Crystal, Space group, Case, Method, K0 [GPa], lab value
Au4 Cl1 K5 Se8, "P4/m, no. 83", -, DFT-r2SCAN, 22, -
Ca1 O3 Sn1, "R-3, no. 148", -, DFT-r2SCAN, 138, "Ca1 O3 Sn1 (Pnma): bulk modulus = 162.6 GPa (single crystal, single-crystal X-ray diffraction under pressure)"
YNiIr, Imma, -, DFT-r2SCAN, 171, -
Cr1 Cu1 O2, "R-3m, no. 166", -, r2SCAN+U, 173, "bulk modulus = 156 GPa (3-layer polytype, powder, synchrotron XRD in diamond anvil cell)"
Cr5 O9 Sr4, "Cmmm, no. 65", -, r2SCAN+rVV10, 120, -
Ruddlesden–Popper Sr4Ti3O10, -, -, r2SCAN+rVV10, 167, -
Co1 Ge3 La2, "P6/mmm, no. 191", -, DFT-PBE, 79, -
O2 Rb2 Sn1, "P212121, no. 19", -, r2SCAN+rVV10, 26, -
Hf1 Os2, "Fd-3m, no. 227", -, DFT-r2SCAN, 289, -
In3 Mg1, "R-3m, no. 166", -, DFT-PBE, 36, -
Al1 Au1 O3, "C2/m, no. 12", -, r2SCAN+rVV10, 74, -
Pt3 Rh1 Zn4, "I4/mmm, no. 139", -, DFT-r2SCAN, 199, -
Ca1 Ni2 Si1, "P63/mmc, no. 194", -, DFT-PBE, 81, -
CsPb2InO6, C2/m, -, r2SCAN+rVV10, 48, -
Ga2 Hf6 Os1, "P-62m, no. 189", -, DFT-r2SCAN, 129, -
In8 Ni1 Zr2, "P4/mmm, no. 123", -, DFT-r2SCAN, 85, -
Ca2(CN2)F2, P-3m1, -, DFT-r2SCAN, 81, -
Ca2 Na3 Ru2 Si2, "I4/mmm, no. 139", -, DFT-r2SCAN, 27, -
Ba3 O9 W2, "R-3c, no. 167", -, DFT-r2SCAN, 77, -
Sc2Au2Pb, P4/mbm, -, DFT-r2SCAN, 97, -
HgZrTe2, P63/mmc, -, DFT-r2SCAN, 17, -
CeSi2, I41/amd, -, DFT-PBE, 93, -
Mo2 N3 Nb2, "R-3m, no. 166", no spin, DFT-r2SCAN, 326, -
Cu1 Eu1 Sb1, "P63/mmc, no. 194", -, DFT-r2SCAN, 56, -